DFT results

Task: estimate the PBE+D3(BJ) result for BiSb3Se2Te2S2 [#8].
Answer: formation energy -0.2 eV atom⁻¹

Q: What does RPBE give for B1 PbSe(001) (film thickness 9.2 Å) (remark: doubtful: it includes the strain energy of another functional's geometry)?
A: The specific surface energy is 0.1 J m-2.

Task: estimate the HSE03 result for Cu substituting for Zn (site 1 of 2) in HZn2PO5 [P-1] (1 in 8).
Answer: theoretical occupied-unoccupied gap 3.786 eV, M_tot per cell 1 Bohr magnetons and maximum site-projected spin moment 0.780 Bohr magnetons

Q: What does PBEsol give for titanium replacing hafnium in Hf2CO [#166] (1/14 substitution)?
A: The ΔE_sub is 0.0 eV.

Task: estimate the optB86b-vdW result for Ge substituting for As in AlAsS2Se2 [P-4] (1 in 4).
Answer: theoretical max. energy gap near EF 1.034 eV and theoretical occupied-unoccupied gap 0.000 eV

Q: What does r2SCAN give for a neutral vacancy on the antimony sublattice (site 2 of 2) in Sb4As3Br3 [#2] (40 atoms per supercell)?
A: The density of states N(E) averaged over approximately EF ± 0.4 eV is 0.163 states/eV per atom.

Q: What does PET-OMat-S+D3(BJ) (machine-learned potential) give for a neutral native zinc interstitial in ordered Cd0.75Zn0.25S [#156] (32-atom supercell, -2.4% in-plane biaxial strain, (0001)-oriented in the ordered crystal's frame, pure-element reservoirs)?
A: The ΔEf is 2.3 eV.

Task: estimate the LDA result for a freestanding sheet of YCl [#166] (number of layers: 2).
Answer: cleaving energy 0.2 J m-2

Task: estimate the PET-OMat-S (machine-learned potential) result for FeAsS [#14].
Answer: V/N 14 Å3/atom
When FeAsS (P21/c) is measured, the volume is 14.62 Å³/atom (diffraction).

Q: What does LAK give for ordered Sn0.75Ge0.25O2 [#71]?
A: The theoretical band-gap energy is 2.2 eV.

Q: What does PBEsol give for Fe3Co [Cmmm]?
A: The cell parameter a is 2.785 Å, the b lattice parameter is 3.963 Å, the cell parameter along the c axis is 7.931 Å, the crystallographic density Dx is 8.594 g cm⁻³, the average distance from each atom to its closest neighbor is 2.415 Å and the minimum distance between any two atoms is 2.413 Å.

Task: estimate the PBE result for the (010) surface of SnGeSb2Te5 [Cm] (6.2 Å film).
Answer: average distance from each atom to its closest neighbor 2.811 Å, slab thickness d between the centres of the outermost atoms 3.702 Å and minimum distance between any two atoms 2.721 Å